According to PBEsol+D3(BJ), a (11-20)-oriented surface of trigonal MgSiAs2 (P3m1, trigonal) (6.0 Å thick layer) has a calculated band gap of 0.00 eV. In the lab, bulk MgSiAs2 (I-42d) shows a band gap of 1.83 eV. At the GGA-PBEsol level, the (100) surface of Fe3CoNi3 (Imm2) (4.9 Å film) shows a calculated band gap of 0.00 eV. According to PBE0@PBE, a (010)-oriented surface of monoclinic Ga5P4As (Cm, monoclinic) (5.9 Å thick layer) has a calculated band gap of 1.76 eV. In experiments on bulk Ga5P4As (alloy, F-43m), the band gap is 2.2 eV (300 K). According to HSEsol, a (11-20)-oriented surface of trigonal Zn2SeTe (P3m1, trigonal) (8.3 Å thick layer) has a calculated band gap of 2.83 eV. Measurements on bulk ZnSe0.5Te0.5 (alloy, F-43m) find a band gap of 2.3 eV. According to HSE06@PBE, the (100) surface of RbTlO (P4/nmm) (12.7 Å film) has a calculated band gap of 0.90 eV. According to PBE+D3, monoclinic Sb4Se3SI4 (Pm, monoclinic) has a calculated band gap of 1.27 eV. At the HSE06@PBE level, a (100)-oriented surface of orthorhombic hafnium zirconium oxide (HfZrO4) (Pmmn, orthorhombic) (5.4 Å thick layer) shows a calculated band gap of 4.34 eV. According to HSE06@PBE, monoclinic SiGe5N8 (Pm, monoclinic) has a calculated band gap of 3.69 eV. At the PBE+D3(BJ) level, a (100)-oriented surface of orthorhombic BAl2As2Sb (Imm2, orthorhombic) (5.8 Å thick layer) (remark: doubtful: the gap is so narrow that the bands may be crossed or inverted) shows a calculated band gap of 0.05 eV. According to GGA-PBEsol, Au4AsP5 (Cm) has a calculated band gap of 0.00 eV. At the HSE06@PBE level, orthorhombic cesium rubidium oxide (CsRb5O6) (Imm2, orthorhombic) shows a calculated band gap of 3.51 eV. At the r2SCAN meta-GGA level, monoclinic hafnium cobalt nickel silicide (Hf2CoNi3Si4) (Cm, monoclinic) shows a calculated band gap of 0.00 eV. At the GGA-PBE level, ferroelectric LiNbO3 (R3c) shows a calculated band gap of 3.51 eV. In the lab, it shows a band gap of 4.0 eV (approximate). At the PBE+D3 level, a (010)-oriented surface of monoclinic gallium aluminum nitride (GaAlN2) (Cm, monoclinic) (4.8 Å thick layer) shows a calculated band gap of 1.58 eV. According to HSE06+D3(BJ)-ATM, a (11-20)-oriented surface of rhombohedral lanthanum yttrium nitride (LaY4N5) (R-3m, rhombohedral) (7.0 Å thick layer) has a calculated band gap of 1.64 eV. According to GGA-PBE, a (11-20)-oriented surface of rhombohedral tungsten titanium carbide (WTiC2) (R-3m, rhombohedral) (6.1 Å thick layer) has a calculated band gap of 0.00 eV. According to PBEsol+D3(BJ), a (11-20)-oriented surface of rhombohedral Bi (R-3m, rhombohedral) (6.9 Å thick layer) has a calculated band gap of 0.16 eV. As measured, bulk Bi (R-3m) has a smallest direct gap of 0.01 eV (semimetal, gap at L point, approximate). At the GGA-PBEsol level, tetragonal Rb4F2BrCl (P4/m, tetragonal) shows a calculated band gap of 3.56 eV. At the r2SCAN+D4 level, wurtzite HgS shows a calculated band gap of 0.00 eV. In experiments on HgS (P3121), the band gap is 2.1 eV (red form). At the PBE0 level, monoclinic HfSiO4 (P2_1, monoclinic) shows a calculated band gap of 7.06 eV. Experimentally, HfSiO4 (amorphous) has a band gap of 6.0 eV. At the HSEsol level, trigonal Ga2BSbAs2 (P3m1, trigonal) shows a calculated band gap of 1.41 eV. According to HSE06 hybrid DFT, RbSrCO3F (P-6m2) has a calculated band gap of 5.96 eV. According to HSEsol, a nanosheet of Janus SnSSe (P3m1, trigonal) (2-layer) has a calculated band gap of 1.45 eV. Experiment gives SnSSe (alloy, P-3m1) a band gap of 1.59 eV (nanostructure, diffuse reflectance). According to PBE0@PBE, TaNb2N5 (Cmc21) has a calculated band gap of 2.75 eV.